Simulation summary

Formula; Space group; System; Functional; Remark; Result; measured
CuGa5Se8; P-42m; at 300 K; DFT-r2SCAN; -; "median mean free path of heat-carrying phonons 98 nm; median phonon group velocity (heat-carrying modes) 2.0 km/s; median lifetime of the phonons responsible for heat conduction 43 ps"; -
CaCo₃(CO₃)₄; P1; -; r2SCAN+U and HSE06; -; "optical permittivity ε_opt 3.03; ionic contribution to the dielectric constant 6.28; index of refraction (n) 1.74; refractive index anisotropy (Δn) 0.204; reflectance in the transparent region below the gap 0.073; electronic part of the polarisability (αel) 19.9 Å³ per formula unit"; -
YSc(AsO₄)₂; I4̄m2; at 300 K; DFT-r2SCAN; -; "intragranular κ_lat along the a axis (grain size 100 nm) 4.7 W/mK; phonon thermal conductivity in the b direction inside one 100 nm grain 4.7 W/mK; lattice contribution to the thermal conductivity along c within one grain of size 100 nm 6.0 W/mK"; -
type-II clathrate Ge; Fd-3m; -; DFT-r2SCAN; -; "frequency ω of the strongest infrared-active mode 156 cm⁻¹; infrared intensity IIR of the strongest IR-active phonon 0.27 km/mol; summed IR intensity ΣI_IR 0.50 km/mol; highest polar LO phonon frequency 281 cm⁻¹"; Ge (cubic, Fd-3m): zone-centre LO phonon 9 THz
AgCuCdSnSe₄; I4̄; at 300 K; r2SCAN+rVV10; -; "3rd-order/2nd-order force ratio in percent for thermal displacements with classical statistics 24; % of heat-carrying phonon scattering from 4ph processes 34; off-diagonal contribution to lattice thermal conductivity in percent 9"; -
Ba₄Sn₂O; P2₁/m; hole transport; r2SCAN + spin-orbit coupling; The undoped crystal's own electrons and holes change the coefficient by 10 μV/K or more up to 10²⁰ per cm³ at 300 K, up to 10²⁰ at 600 K and up to 10²⁰ at 900 K, and the second set's often at heavier doping and lower temperature too. Those values, of which some even have their sign reversed, hang on the overlap, and on giving electrons and holes the same relaxation time. r2SCAN can close a real gap. HSE06 gives these bands no gap; "Seebeck coefficient at 600 K and a carrier concentration of 1e+18 cm⁻³ -20 uV/K; Seebeck coefficient at 600 K and a carrier concentration of 1e+19 cm⁻³ -17 uV/K; Seebeck coefficient at 600 K and a carrier concentration of 1e+20 cm⁻³ 16 uV/K; Seebeck coefficient at 600 K and a carrier concentration of 1e+21 cm⁻³ 23 uV/K"; -
BaP₂; P2₁/c; at 300 K; r2SCAN+rVV10; -; "κph ∥ a 0.83 W/mK; lattice thermal conductivity along the b axis 0.78 W/mK; phonon thermal conductivity parallel to c 0.80 W/mK"; -
hexagonal Li3Sb; P63/mmc; -; DFT-r2SCAN; -; "rms atomic displacement of lithium per Cartesian direction at 0 K 0.102 Å; rms atomic displacement of antimony per Cartesian direction at 0 K 0.041 Å"; -
SrMn2As2; I4/mmm; at 600 K; DFT-r2SCAN; -; "κ_lat 1.5 W/mK; κ_lat without phonon-isotope scattering 1.5 W/mK; κ_lat (grain size 100 nm) 1.3 W/mK; lattice thermal diffusivity αL 0.79 mm²/s; isochoric heat capacity Cv 1.87 MJ/(m³ K); anharmonic phonon line width in % of frequency (heat-capacity-weighted average) 4.1"; -
osmium tetrachloride; Cmmm; -; r2SCAN+rVV10; -; "averaged Os self-IFC 346 N/m; averaged Cl self-IFC 119 N/m"; -
MgCo; Fd3̄m; magnesium 2p core state, reference: magnesium, in space group 194; DFT-r2SCAN; -; "Fermi-referenced EB 48.86 eV; XPS chemical shift -0.64 eV; initial-state contribution to the binding energy shift -0.89 eV; final-state screening contribution to the chemical shift 0.25 eV"; -
Ca₂ZnMoO₆; R3; -; DFT-r2SCAN; -; "u_rms of Ca along c at 298 K 0.106 Å; rms thermal displacement of Ca atoms normal to the c axis at 298 K 0.089 Å; u_rms of Zn along c at 298 K 0.087 Å; rms thermal displacement of Zn atoms normal to the c axis at 298 K 0.079 Å; u_rms of Mo along c at 298 K 0.070 Å; rms thermal displacement of Mo atoms normal to the c axis at 298 K 0.066 Å"; -
Mg₃MnTe₄; Pmn2₁; -; r2SCAN+rVV10 and HSE06; -; "frequency ω of the strongest infrared-active mode 236 cm⁻¹; infrared intensity IIR of the strongest IR-active phonon 467 km/mol; summed IR intensity ΣI_IR 1861 km/mol; highest polar LO phonon frequency 286 cm⁻¹"; -
monoclinic silver rhodanide; -; hole transport; HSE06 + spin-orbit coupling; -; "peak τ-scaled power factor σS²/τ at room temperature 7.3 ×10¹⁰ W/(m K² s); peak τ-scaled power factor σS²/τ at 600 K 17 ×10¹⁰ W/(m K² s); peak τ-scaled power factor σS²/τ at 900 K 25 ×10¹⁰ W/(m K² s)"; -
Y₂ZrO₅; Pnma; -; DFT-r2SCAN; -; "average Y vibrational frequency ωav 195 cm⁻¹; average Zr vibrational frequency ωav 233 cm⁻¹; average O vibrational frequency ωav 423 cm⁻¹"; -
strontium sulfite; P2₁/m; at 600 K; DFT-r2SCAN; -; "frequency ω at which the normalized cumulative κL reaches 50% 70 cm⁻¹; frequency ω at which the normalized cumulative κL reaches 90% 196 cm⁻¹"; -
YAuIn; P-62m; -; DFT-r2SCAN; -; "rms atomic displacement of yttrium per Cartesian direction at 298 K 0.087 Å; rms atomic displacement of gold per Cartesian direction at 298 K 0.094 Å; rms atomic displacement of indium per Cartesian direction at 298 K 0.090 Å"; -
SrCd₂As₂; P3̄m1; -; r2SCAN+rVV10; -; "convex hull distance ΔE_hull 0.0 meV atom⁻¹; cohesive energy 2.93 eV/atom; density ρ 6.04 g/cm^3"; -
LiAlSi2O6; C2/c; at 300 K; DFT-r2SCAN; -; "median mean free path of heat-carrying phonons 15 nm; median phonon group velocity (heat-carrying modes) 4.7 km/s; median lifetime of the phonons responsible for heat conduction 2.7 ps"; -
La₂Ta₃O₈S₂; Pnnm; -; DFT-r2SCAN; -; "average La vibrational frequency ωav 128 cm⁻¹; average Ta vibrational frequency ωav 172 cm⁻¹; average O vibrational frequency ωav 438 cm⁻¹; average S vibrational frequency ωav 253 cm⁻¹"; -
CrMoSiO6; P42nm; -; r2SCAN+U; -; "averaged Cr self-IFC 371 N/m; averaged Mo self-IFC 532 N/m; averaged Si self-IFC 396 N/m; averaged O self-IFC 289 N/m"; -
SrErCuS₃; Cmcm; electron carriers; DFT-HSE06; -; "Seebeck coefficient at room temperature and a carrier concentration of 1e+18 cm⁻³ -427 uV/K; Seebeck coefficient at room temperature and a carrier concentration of 1e+19 cm⁻³ -234 uV/K; Seebeck coefficient at room temperature and a carrier concentration of 1e+20 cm⁻³ -82 uV/K"; -
BaCo(SO₄)₂; P1̄; -; r2SCAN+U and HSE06; -; "optical permittivity ε_opt 2.61; ionic contribution to the dielectric constant 6.20; index of refraction (n) 1.62; refractive index anisotropy (Δn) 0.035; reflectance in the transparent region below the gap 0.055; electronic part of the polarisability (αel) 14.0 Å³ per formula unit"; -
Ge₃SiO₈; P3₂21; -; DFT-r2SCAN; -; "upper limit of the phonon spectrum 1090 cm⁻¹; highest zone-center longitudinal optical phonon frequency 1090 cm⁻¹; average phonon wavenumber 463 cm⁻¹; TD derived from the average phonon frequency 888 K; largest gap in the vibrational density of states (VDOS) 159 cm⁻¹; energy of zero-point lattice vibrations 86.1 meV atom⁻¹"; -
goethite (FeO(OH)); Pnma; -; r2SCAN+U; without LO-TO splitting; ω_max(Γ) 3349 cm⁻¹; highest zone-centre phonon 3130 cm⁻¹ (powder, infrared)
InSbTe3; P21/m; electrons; r2SCAN + spin-orbit coupling; The undoped crystal's own electrons and holes change the coefficient by 10 μV/K or more up to 10²⁰ per cm³ at 300 K, up to 10²⁰ at 600 K and up to 10²⁰ at 900 K, and the second set's often at heavier doping and lower temperature too. Those values hang on the overlap, and on giving electrons and holes the same relaxation time. r2SCAN can close a real gap. HSE06 gives these bands no gap; "Seebeck coefficient at 600 K and a carrier concentration of 1e+18 cm⁻³ -29 uV/K; Seebeck coefficient at 600 K and a carrier concentration of 1e+19 cm⁻³ -33 uV/K; Seebeck coefficient at 600 K and a carrier concentration of 1e+20 cm⁻³ -66 uV/K; Seebeck coefficient at 600 K and a carrier concentration of 1e+21 cm⁻³ -56 uV/K"; -
Si₂SeS₃; Cm; hole transport; HSE06 + spin-orbit coupling; -; "Seebeck coefficient at 900 K and a carrier concentration of 1e+18 cm⁻³ 748 uV/K; Seebeck coefficient at 900 K and a carrier concentration of 1e+19 cm⁻³ 550 uV/K; Seebeck coefficient at 900 K and a carrier concentration of 1e+20 cm⁻³ 352 uV/K; Seebeck coefficient at 900 K and a carrier concentration of 1e+21 cm⁻³ 155 uV/K"; -
barium cadmium pyrophosphate; P1̄; at 300 K; DFT-r2SCAN; -; "κph ∥ a 1.4 W/mK; lattice thermal conductivity along the b axis 0.97 W/mK; phonon thermal conductivity parallel to c 1.1 W/mK"; -
ThNF; R-3m; electrons; r2SCAN + spin-orbit coupling; -; "Seebeck coefficient at 600 K and a carrier concentration of 1e+18 cm⁻³ -711 uV/K; Seebeck coefficient at 600 K and a carrier concentration of 1e+19 cm⁻³ -513 uV/K; Seebeck coefficient at 600 K and a carrier concentration of 1e+20 cm⁻³ -315 uV/K; Seebeck coefficient at 600 K and a carrier concentration of 1e+21 cm⁻³ -123 uV/K"; -
AgCuZnSiTe4; I-4; -; r2SCAN and r2SCAN+rVV10; -; highest polar LO phonon frequency 351 cm⁻¹; -
SrNiOS; P4/nmm; -; DFT-r2SCAN; -; "rms atomic displacement of strontium per Cartesian direction at 0 K 0.045 Å; rms atomic displacement of nickel per Cartesian direction at 0 K 0.044 Å; rms atomic displacement of oxygen per Cartesian direction at 0 K 0.066 Å; rms atomic displacement of sulfur per Cartesian direction at 0 K 0.051 Å"; -
CdC₂H₃PO₃·H₂O; Pmn2₁; -; r2SCAN+rVV10 and r2SCAN; -; "stiffness matrix element C44 10.5 GPa; stiffness matrix element C55 6.8 GPa; stiffness matrix element C66 7.8 GPa"; -